According to HSE06 hybrid DFT, Ti2NiAu (space group P4mm) (+2.4% biaxial strain in the (100) plane) has a density of states N(E) averaged over approximately E_F ± 0.2 eV of 0.494 states/eV per atom, a mean carrier speed at the Fermi energy of 4.225 10⁵ m/s, an energy relative to the unstrained structure of 10.51 meV per atom and an average in-plane stress (σ_xx + σ_yy)/2 (tensile > 0) of 4.639 GPa. According to PET-OMAD-S (machine-learned potential), RuCu (space group P4/mmm) has a bulk modulus B of 225 GPa. In the lab, unstrained GaN (wurtzite, P63mc) shows a band gap of 3.51 eV (2 K). According to DFT (PBEsol), wurtzite GaN (under +3% shear between [0001] and [1-100]) has a calculated minimum direct band gap of 1.818 eV. At the r2SCAN meta-GGA level, Al2Ga2SnSb2Te (space group C2, monoclinic) shows a calculated density of 4.777 g/cc, an average distance from each atom to its closest neighbor of 2.648 angstrom, a cell length a of 13.84 angstrom, a lattice parameter b of 6.181 angstrom, a unit-cell parameter c of 6.183 angstrom and a lattice angle β of the conventional cell of 116.1 °.